Calculated properties

Within DFT-PBE, Sr substituting for Rb in RbAu4In2 (space group I4/mcm) (1 in 4) is found to have a DOS near EF (about ±0.4 eV) of 0.346 states/eV per atom. Within WC, W2Mo5 (space group C2/m) is found to have a DOS near EF (about ±0.4 eV) of 0.592 states/eV per atom. Ti substituting for Hf in C15 HfNi2 (space group Fd-3m) (1 in 8) was studied in DFT-r2SCAN, where its DOS near EF (about ±0.4 eV) equals 0.739 states/eV per atom. orthorhombic iron monoboride (FeB) (space group #62) was studied in DFT-PBE, where its DOS near EF (about ±0.4 eV) equals 0.760 states/eV per atom, its spin polarisation of the electronic states near the Fermi level equals -65.30 % and its maximum local spin moment equals 1.178 μB. When FeB (Pnma) is measured, the ordered moment is 1.1 μB (for Fe, 4 K, magnetisation). Within LAK, Zr substituting for La (15-fold site) in LaSi (space group Cmcm) (25% Zr) is found to have a DOS near EF (about ±0.4 eV) of 0.614 states/eV per atom. α′-Ag3In (space group #221) was studied in r2SCAN+SOC (remark: doubtful), where its DOS near EF (about ±0.4 eV) equals 0.310 states/eV per atom. A neutral lanthanum antisite on the lithium site (La(Li)) in tetragonal LiLaIn6 (space group #123) (calculated in a cell of 32 atoms) was studied in DFT-r2SCAN, where its DOS near EF (about ±0.4 eV) equals 0.459 states/eV per atom. Within DFT-PBEsol, monoclinic Hf2Ta2NbC5 (space group #8) is found to have a DOS near EF (about ±0.4 eV) of 0.277 states/eV per atom. monoclinic TiNbAl6 (space group #12) was studied in rVV10, where its DOS near EF (about ±0.4 eV) equals 0.314 states/eV per atom. Within DFT (LDA), fcc metallic lithium is found to have a DOS near EF (about ±0.4 eV) of 0.495 states/eV per atom, a free-carrier plasma energy averaged over all directions of 6.638 eV and an orientation-averaged ρλ product of 9.348 10⁻¹⁶ Ω m². In experiments on Li (Im-3m), the plasma energy is 6.4 eV (Drude fit to optical data). Within DFT-r2SCAN, a neutral Th vacancy (6-fold site) in Th3Al2 (space group P4/mbm) (30-atom cell) is found to have a DOS near EF (about ±0.4 eV) of 1.082 states/eV per atom. Within DFT-PBEsol, trigonal Nb4WCN4 (space group #156) is found to have a DOS near EF (about ±0.4 eV) of 0.218 states/eV per atom. Substitutional arsenic on the selenium site (As(Se)) in selenospinel CuRh2Se4 (3.12% As doping) was studied in DFT-PBEsol, where its DOS near EF (about ±0.4 eV) equals 0.380 states/eV per atom. Within LDA (VWN), hexagonal V2CrTa3C6 (space group #174) is found to have a DOS near EF (about ±0.4 eV) of 0.537 states/eV per atom. A neutral molybdenum interstitial (Mo(i)) in ReO3-type molybdic oxide (space group #221) (calculated in a cell of 32 atoms) was studied in DFT-r2SCAN, where its DOS near EF (about ±0.4 eV) equals 0.372 states/eV per atom. Within DFT-r2SCAN, a neutral lead-site vacancy (V(Pb)) (site 2 of 2) in triclinic PbSiGe2 (space group #1) (calculated in a cell of 32 atoms) is found to have a DOS near EF (about ±0.4 eV) of 0.257 states/eV per atom. Within PW91, cubic palladium diselenide (PdSe2) (space group #205) is found to have a DOS near EF (about ±0.4 eV) of 0.564 states/eV per atom. Within DFT-r2SCAN, monoclinic Ir2PtNiSi4 (space group #6) is found to have a DOS near EF (about ±0.4 eV) of 0.220 states/eV per atom. In substituting for Si (next to 1 Co and 3 Ni) in Co2NiSi6 (space group P-3m1) (4.17% In) was studied in PW91, where its DOS near EF (about ±0.4 eV) equals 0.268 states/eV per atom. cubic manganese metal (Mn) (space group #225) was studied in DFT-PBEsol, where its DOS near EF (about ±0.4 eV) equals 1.431 states/eV per atom, its arithmetic mean of the Voigt and Reuss shear moduli equals 140.0 GPa, its VRH-averaged elastic modulus E equals 365.1 GPa, its elastic stiffness c11 equals 431.1 GPa, its elastic stiffness c12 equals 250.7 GPa and its elastic stiffness c44 equals 187.9 GPa. In experiments on Mn (I-43m), the Young's modulus is 208 GPa. In experiments on Mn (α, I-43m), the shear modulus is 79.5 GPa. A neutral Si vacancy (site 2 of 2) in IrNiSi2 (space group Pmn21) (32-atom cell) was studied in DFT-PBE, where its DOS near EF (about ±0.4 eV) equals 0.322 states/eV per atom. tetragonal Ti2TaCo9 (space group #123) was studied in SCAN, where its DOS near EF (about ±0.4 eV) equals 0.881 states/eV per atom. Within DFT (LDA), trigonal Hf2ZrTiCl12 (space group #162) is found to have a DOS near EF (about ±0.4 eV) of 0.313 states/eV per atom. Within revTPSS, a neutral aluminum antisite on the titanium site (Al(Ti)) in orthorhombic titanium trialuminide (TiAl3) (space group #65) (calculated in a cell of 36 atoms) is found to have a DOS near EF (about ±0.4 eV) of 0.541 states/eV per atom. Substitutional platinum on the nickel site (Pt(Ni)) in CuAl2-type Zr2Ni (25% Pt doping) was studied in DFT-PBEsol, where its DOS near EF (about ±0.4 eV) equals 1.200 states/eV per atom. Within DFT-PBE, rhombohedral SnCSi6 (space group #160) is found to have a DOS near EF (about ±0.4 eV) of 0.132 states/eV per atom. Within DFT-PBEsol, tetragonal iron hemiboride (Fe2B) (space group #140) is found to have a DOS near EF (about ±0.4 eV) of 0.865 states/eV per atom, a spin polarisation of the electronic states near the Fermi level of -6.33 % and a maximum local spin moment of 1.657 μB. In experiments on it, the ordered moment is 1.9 μB (tetragonal CuAl2-type, for Fe). Within rev-vdW-DF2, substitutional iron on the molybdenum site (Fe(Mo)) in hexagonal NbMoSe4 (space group #187) (sublattice concentration 1/4) is found to have a DOS near EF (about ±0.4 eV) of 0.545 states/eV per atom, a spin polarisation of the electronic states near the Fermi level of 12.90 %, a net spin magnetic moment per cell of 1.539 μB and a maximum local spin moment of 1.437 μB. Within WC, monoclinic TiAl4 (space group #12) is found to have a DOS near EF (about ±0.4 eV) of 0.603 states/eV per atom. A neutral phosphorus antisite on the manganese site (P(Mn)) in orthorhombic manganese monophosphide (MnP) (space group #62) (calculated in a cell of 32 atoms) was studied in DFT-r2SCAN, where its DOS near EF (about ±0.4 eV) equals 0.464 states/eV per atom, its spin polarisation of the electronic states near the Fermi level equals -41.02 %, its net spin magnetic moment per cell equals 17.88 μB and its maximum local spin moment equals 1.933 μB. Si2CGe (space group R3m) was studied in DFT-PBE, where its DOS near EF (about ±0.4 eV) equals 0.110 states/eV per atom. Within SCAN, substitutional silver on the platinum site (Ag(Pt)) in tetragonal PtNiSi2 (space group #99) (sublattice concentration 1/8) is found to have a DOS near EF (about ±0.4 eV) of 0.310 states/eV per atom.